First-principles data

crystal, symmetry, system, method, remark, volume [Å^3/atom], experiment
Al7P5Sb2, R3m, -, HSE06, -, 23, -
Mn2NiGe, P4/mmm, -, r2SCAN, -, 13, -
Sn2Ge3S2Se3, R3m, -1.5% uniaxial strain along [0001], LDA, doubtful: it relaxed to a cell whose proportions differ from the given one's by over 8%, 22, -
Zn2Cu, P4/nmm, -, r2SCAN, -, 13, -
Mg2SiO4, P-3m1, uniaxial strain ε = +1.2% along [11-20], vdW-DF2, -, 11, unstrained Mg2SiO4 (Pnma): volume = 10.37 Å³/atom (diffraction)
PbGe2F6, C2/m, -, r2SCAN, -, 17, -
cubic CdSe, F-43m, -, BLYP, -, 31, CdSe (P63mc): volume = 28.05 Å³/atom (diffraction)
Ca2Li2HfSe5, C2/m, -, HSE06, -, 23, -
gamma-InSe, R3m, P = 4.5 GPa, rev-vdW-DF2, -, 27, -
Ag3BiSe4, P-43m, -, PBEsol, -, 27, -
Cd2Si2AsP3, C2, -, PET-MAD-S 1.6 (machine-learned potential), -, 22, -
Sn2TaSe4Te2, C2/m, -0.5% biaxial strain in the (001) plane, rVV10, -, 28, -
K2AlH5, P4/mmm, -, PBEsol, -, 15, -
HgIn4As4O, R3m, -, HISS, -, 26, -
ScGa2AlN4, I-4, -, LDA, -, 12, -
V4CrMn, P4/mmm, -, r2SCAN+rVV10, -, 12, -
Cd5STeSe3, P1, -, PET-OMAD-S (machine-learned potential), -, 29, -
Sc3Cu2Zn, P4/mmm, -, HSE06, -, 18, -
GaScIn2N4, Cm, "(100) biaxial strain, ε = +1%", r2SCAN, -, 12, -
Sr3Al2As4, C2/c, +1.5% biaxial strain in the (100) plane, r2SCAN, -, 28, -
Y3AsTe2, P-3m1, "(0001) biaxial strain, ε = +0.75%", TM, -, 27, -
NaHg2AlS4, I-42m, -, HSE06, -, 24, -
SnGeSi6, Pm, -, LDA, -, 21, -
AuSn2, Fm-3m, -, LDA, -, 24, AuSn2 (Pbca): volume = 23.72 Å³/atom (diffraction)